Computed values

According to HSE06@PBE, orthorhombic AlGa2As3(0 1 0) surface in Imm2, orthorhombic (18.3-Å-thick slab) has a theoretical minimum direct band gap of 1.726 eV.
When BiSeI (Pnma) is measured, the smallest direct gap is 1.39 eV (film, room-temperature photoluminescence peak). At the PBE level, orthorhombic BiSeI(0 1 0) surface in Pnma, orthorhombic (8.4-Å-thick slab) shows a theoretical minimum direct band gap of 1.966 eV.
Experiment gives GaLiS2 (Pna21) a band gap of 4.15 eV (orthorhombic Pna21, single crystal, optical absorption). According to HSE06@PBE, orthorhombic GaLiS2 has a theoretical minimum direct band gap of 4.075 eV.
According to PBE0@PBE, matlockite-type SrFBr(1 0 0) surface in P4/nmm, tetragonal (6.3-Å-thick slab) has a theoretical minimum direct band gap of 5.514 eV.